Calculated properties

1. anatase titanium dioxide in I41/amd, uniaxial [110] strain of +0.5%: GFN1-xTB (tight binding) volume per atom 10.2 Å^3/atom; vs experimental value: unstrained TiO2 (I41/amd): volume 11.35 Å³/atom (298 K, diffraction)
2. SnGeSe4 in Cmmm: PBEsol volume per atom 25.3 Å^3/atom
3. Nb4TaCN4 in P-6m2: rSCAN volume per atom 11.1 Å^3/atom
4. Ba2Ag in I4/mcm: PET-OMat-S (machine-learned potential) volume per atom 44.4 Å^3/atom
5. Na3Ag3Sb2 in R-3m: PET-OMat-S+D3(BJ) (machine-learned potential) volume per atom 24.4 Å^3/atom
6. BaSnF6 in Fm-3m, +0.8% biaxial strain in the (001) plane: HSE06 volume per atom 24.1 Å^3/atom
7. PdAu2Zn in I-4m2: BEEF-vdW volume per atom 16.9 Å^3/atom
8. Sc2MoSi5 in I4mm: r2SCAN volume per atom 15.2 Å^3/atom
9. CaAuZn2Si in I4mm: GAM volume per atom 19.4 Å^3/atom
10. Ca2HgNAs in P4/mmm: PET-OMAD-S (machine-learned potential) volume per atom 19.8 Å^3/atom
11. BaNaAuF6 in C2: SevenNet-0 (machine-learned potential) volume per atom 18.8 Å^3/atom
12. K2AgSb in Cmcm: HSE06 volume per atom 34.9 Å^3/atom; vs experimental value: K2AgSb (C2221): volume 33.97 Å³/atom (diffraction)